- ordered Ge$_{0.5}$Si$_{0.5}$O$_{2}$ [P2$_{1}$/c], under uniaxial strain of +1% in the [010] direction: r²SCAN (remark: doubtful: the differences between the cells may be largely numerical noise or rounding) electron band mass 0.37 mₑ
- BiKO$_{2}$ [P4mm]: r2SCAN+D4 (remark: doubtful) hole effective mass (harmonic mean over directions) 1.428 mₑ
- D022 titanium trialuminide: PW91 density of states within about 0.2 eV of the Fermi energy 0.444 states/eV per atom, ⟨v$_{F}$⟩ 4.561 10⁵ m/s
- LiGe2N3 [Cmc21]: PET-OMAD-S (machine-learned potential) ΔE$_{f}$ -0.47 eV per atom
- L12 InLa$_{3}$ [Pm$\bar{3}$m], +1% biaxial strain parallel to (110): GGA-PBE cell volume per atom 33.1 Å³ per atom; vs experimental value: unstrained InLa3 (Pm-3m): volume = 32.88 Å³/atom (diffraction)
- Ga6AlN2As5 [Cm]: GFN1-xTB (tight binding) bulk modulus 63 GPa
- scotlandite (lead sulfite): LDA cell volume per atom 13.7 Å³ per atom; vs experimental value: volume = 14.77 Å³/atom (diffraction)
- ordered Ga$_{0.5}$Al$_{0.5}$P [P3m1], under uniaxial strain of +1% in the [1$\bar{1}$00] direction: r²SCAN cell volume per atom 20.5 Å³ per atom
- CoFe$_{2}$V [P4/mmm], under uniaxial strain of +1.5% in the [100] direction: GGA-PBEsol (remark: doubtful) total magnetic moment per atom 1.09 μB/atom
- alpha-cristobalite-like CO2 [P41212], +0.5% uniaxial strain along [001]: PET-OMAD-S+D3(BJ) (machine-learned potential) energy difference ΔE with respect to the unstrained lattice 0.113 meV atom⁻¹, uniaxial stress σ (positive in tension) 0.974 GPa
- IrEuAs [P2$_{1}$3]: PBE+U ΔE$_{f}$ -0.78 eV per atom
- Li$_{2}$BC$_{2}$ [I4/mmm]: PET-OMAD-S (machine-learned potential) (remark: without LO-TO splitting) highest-frequency Γ mode without LO–TO splitting 1494 1/cm
- Ba3Sr2Bi3 [P-4m2]: GGA-PBEsol (remark: doubtful: it includes the strain energy of another functional's geometry) ΔE$_{f}$ -0.67 eV per atom
- Co$_{2}$MoHfSi$_{2}$ [Pmc2$_{1}$], under biaxial strain of +1.5% in the (001) plane, other dimensions fixed: GGA-PBE calculated band gap 0.00 eV
- Sn$_{4}$PbSe$_{5}$ [I4/mmm], under uniaxial strain of +1.5% in the [100] direction: vdW-DF-C09 energy difference ΔE with respect to the unstrained lattice 1.032 meV atom⁻¹, uniaxial stress σ (positive in tension) 0.769 GPa
- CaCl2-type calcium bromide [Pnnm], under biaxial strain of +2.4% in the (100) plane, other dimensions fixed: B3LYP calculated min. direct gap 6.212 eV